First-principles data

| Compound | Space group | Case | observed | Theory | Remark | Result |
|---|---|---|---|---|---|---|
| La3Rh4Sn4 | #71 | - | - | DFT (PBEsol) | - | density of states within about 0.4 eV of the Fermi level 0.656 states/eV per atom |
| CdPb4S5 | #139 | - | - | MACE-MPA-0 (machine-learned potential) | - | formation energy -0.52 eV per atom |
| BaAu2Ge | #194 | constrained to the BaNi2Ge lattice | - | DFT-LDA | - | density of states within about 0.2 eV of the Fermi level 0.413 states/eV per atom |
| BaSrPbRuO6 | #216 | - | - | OFR2 | not the ground state | density of states within about 0.2 eV of the Fermi level 0.171 states/eV per atom; spin polarisation near the Fermi level -34.11 %; largest spin moment on one atom 2.039 μB |
| Pd3Cu2 | #166 | - | - | SevenNet-l3i5 (machine-learned potential) | - | elastic constant C44 47.95 GPa; Poisson's ratio (Hill average) 0.356; longitudinal speed of sound in a polycrystal 4.839 km/s; transverse speed of sound in a polycrystal 2.288 km/s; elastic Debye temperature 316.9 K |
| beta-TaNO | - | +2.25% shear, axes [001] and [010] | unstrained TaNO (P21/c): band gap 2.4 eV (powder, diffuse reflectance) | MVS | - | calculated band gap 2.59 eV |
| TaCo2 | #227 | constrained to the PuCo2 lattice | - | PBEsol+SOC | - | calculated band gap 0.00 eV |
| MoVS4 | #160 | - | - | DFT-LDA | doubtful: the smearing may have much effect on the result | magnetic moment 0.00 μB per atom |
| BaLaNO | Pca21 | - | - | AM05 | doubtful: it includes the strain energy of another functional's geometry | formation energy -2.03 eV per atom |
| zinc-blende SnGe | - | - | - | r2SCAN meta-GGA | - | bulk modulus 55 GPa |
| EuNi2Ga | #194 | - | - | DFT (PBEsol) | - | transverse speed of sound in a polycrystal 2.135 km/s; elastic Debye temperature 273.5 K |
| β-SnSe | - | ε_biax = +1.5% in the (001) plane | unstrained SnSe (orthorhombic, distorted NaCl, Pnma): hole mass 0.15 m_e | r²SCAN+rVV10 | doubtful: the gap is so narrow that the bands may be inverted | hole mass (harmonic mean over directions) 0.105 m_e |
| CsMnBiCl6 | #149 | - | - | PET-OMat-S (machine-learned potential) | - | bulk modulus 14 GPa |
| Fe2Pt7 | P-31m | - | - | OFR2 | - | magnetic moment 0.93 μB per atom |
| AlSbSiS | #156 | constrained to the AlAsSiS lattice | - | r²SCAN+D3(BJ) | - | density of states within about 0.2 eV of the Fermi level 0.106 states/eV per atom |
| Zr4CoSi4 | #12 | - | - | r2SCAN meta-GGA | - | formation energy -0.94 eV per atom |
| ScTi2B6 | P6/mmm | - | - | DFT (PBEsol) | without LO-TO splitting | highest zone-center phonon 892 cm⁻¹ |
| NaReO4 | #141 | - | - | DFT (PBEsol) | - | lowest optical phonon at the zone centre (negative if imaginary) -58.46 cm⁻¹; mean electronic relative permittivity 2.516; long-wavelength refractive index (mean over directions) 1.586; birefringence (extraordinary less ordinary index) 0.016 |
| Ca2Au2STeF2 | P4mm | - | - | rev-vdW-DF2 | without LO-TO splitting | highest zone-center phonon 311 cm⁻¹ |
| ZnCu2Al2Se6 | P1 | - | - | DFT (PBEsol) | - | volume 22.2 Å³ per atom |
| Ca3Fe2O5Br2 | I4/mmm | - | - | WC | - | density of states within about 0.4 eV of the Fermi level 0.323 states/eV per atom; spin polarisation near the Fermi level -26.12 %; largest spin moment on one atom 3.373 μB |
| Ta2Zn3Al3 | #47 | - | - | MS-B86bl | doubtful: it includes the strain energy of another functional's geometry | formation energy -0.18 eV per atom |
| Ta11W | #65 | - | - | N12 | - | volume 17.5 Å³ per atom |
| Rb2CuCrCl6 | #164 | spin-parallel state | - | ωB97X | - | calculated band gap 7.06 eV |